| formula | space group | system | theory | remark | result | expt. |
|---|---|---|---|---|---|---|
| trigonal Sc2CH2 | P-3m1 | (0001) plane strained biaxially by +0.5% | DFT-HSE06 | - | electronic density of states near the Fermi level (within about 0.2 eV) 0.083 states/eV per atom; strain energy 0.502 meV/atom; avg. in-plane stress (+ = tension) 1.478 GPa | - |
| monoclinic titanium ruthenium silicide Ti2RuSi2 | C2/m | - | rSCAN | - | mean atomic volume 15 Å^3/atom | - |
| monoclinic ordered MnS0.8Se0.2 | Cm | - | PBEsol+DMFT | not the ground state | highest long-lived on-site d-electron moment in the paramagnetic (PM) phase 4.798 μ_B; largest instantaneous d-electron local moment 4.819 μ_B | - |
| orthorhombic strontium magnesium sulfide SrMg3S4 | Cmmm | - | DFT-PBEsol | - | me* 0.34 m_e | - |
| CaMg2P2 | P-3m1 | -2.4% uniaxial strain along [0001] | DFT-r2SCAN | - | mean atomic volume 21 Å^3/atom | - |
| ilmenite-type LiNbO3 | R-3 | +1% biaxial strain in the (0001) plane, other dimensions held | DFT-r2SCAN | without LO-TO splitting | ω_max(Γ) 780 cm^-1 | unstrained LiNbO3 (R-3): highest zone-centre phonon = 738 cm⁻¹ (powder, Raman scattering) |
| monoclinic Hg3NI3 | Pm | - | DFT-PBEsol | - | lowest zone-centre optic mode frequency (negative when imaginary) 15.99 cm^-1 | - |
| tetragonal TlInSeCl6 | I-4 | - | DFT-r2SCAN | - | formation enthalpy -0.8 eV/atom | - |
| hexagonal magnesium hafnium indium carbide MgHf4InC2 | P-6m2 | - | SevenNet-0 (machine-learned potential) | - | formation enthalpy -0.7 eV/atom | - |
| monoclinic Nb3Si5As | C2 | - | MS1 | - | formation enthalpy -0.4 eV/atom | - |
| hexagonal magnesium vanadium oxide Mg2V3O8 | P63mc | - | vdW-DF-cx | - | net magnetic moment μ 0.2 Bohr magnetons per atom | - |
| tetragonal intermetallic CaSc2In3 | P4/mmm | - | DFT-PBEsol | - | mean atomic volume 23 Å^3/atom | - |
| trigonal tin cadmium zinc telluride SnCd2Zn3Te6 | P3m1 | - | DFT-r2SCAN | - | formation enthalpy -0.4 eV/atom | - |
| monoclinic strontium lead selenide SrPb5Se6 | C2/m | - | DFT-HSE06 | - | calculated band gap Eg 1.4 eV | - |
| Zr3Ti3AgIn | R3 | - | DFT-HSE06 | - | bulk modulus K 108 GPa | - |
| Ga2AlN2Sb | P3m1 | - | DFT-r2SCAN | - | formation enthalpy -0.5 eV/atom | - |
| tetragonal intermetallic IrCuAl2 | P4/mmm | - | DFT (LDA) | - | formation enthalpy -0.6 eV/atom | - |
| trigonal CaMg2As2O8 | P-3 | - | optPBE-vdW | - | me* 0.49 m_e | - |
| tetragonal silver copper indium sulfide AgCuIn2S4 | I-4 | - | rev-vdW-DF2 | doubtful: the gap is so narrow that the bands may be crossed or inverted | calculated band gap Eg 0.1 eV | - |
| hexagonal intermetallic HfTiAg4Al2 | P-6m2 | - | DFT-PBEsol | - | formation enthalpy -0.1 eV/atom | - |
| cubic lutetium aluminum nitride Lu3AlN | Pm-3m | - | DFT-r2SCAN | - | mean atomic volume 20 Å^3/atom | - |
| tetragonal intermetallic HfPdIn2 | P4/mmm | - | DFT-PBEsol | - | elastic Debye temperature θD 257.6 K | - |
| RbAgCaH4 | I4mm | - | OFR2 | doubtful | direction-averaged hole mass mh (harmonic mean) 1.038 m_e | - |
| hexagonal Sc2SbSe | P-6m2 | - | DFT-HSE06 | doubtful: it includes the strain energy of another functional's geometry | formation enthalpy -1.4 eV/atom | - |
| InGa4Sb5 | Imm2 | - | DFT-HSE06 | - | calculated band gap Eg 0.5 eV | - |
| trigonal InBAl6N8 | P3m1 | - | DFT-r2SCAN | - | direction-averaged hole mass mh (harmonic mean) 0.796 m_e | - |
| orthorhombic intermetallic HfCo5 | Cmmm | - | DFT-PBEsol | - | calculated band gap Eg 0.0 eV | - |
| B2 AuMg | Pm-3m | (001) plane strained biaxially by +2.25% | r²SCAN+SOC | - | electronic density of states near the Fermi level (within about 0.2 eV) 0.276 states/eV per atom; Fermi velocity averaged over the Fermi surface 13.40 10⁵ m/s; strain energy 2.028 meV/atom; avg. in-plane stress (+ = tension) 1.480 GPa | - |
| hexagonal Si5C | P-6m2 | uniaxially strained by -3% along [1-100] | GFN1-xTB (tight binding) | - | lowest zone-centre optic mode frequency (negative when imaginary) 59.56 cm^-1 | - |
| tetragonal Cu2GaBS4 | I-4 | - | TASK | - | direction-averaged hole mass mh (harmonic mean) 1.151 m_e | - |
| trigonal Y3ScC2Te2 | P3m1 | - | DFT-r2SCAN | doubtful | e-ph resistivity at 300 K (I ∥ ab) 94.75 uOhm cm; phonon-limited resistivity along the c axis at 300 K 296.1 uOhm cm; EPC constant λ 0.273; electron MFP at 300 K 6.713 nm | - |
| orthorhombic strontium hafnium sulfide Sr2HfS4 | Pbam | - | RS-DDH+SOC | - | calculated band gap Eg 2.7 eV | - |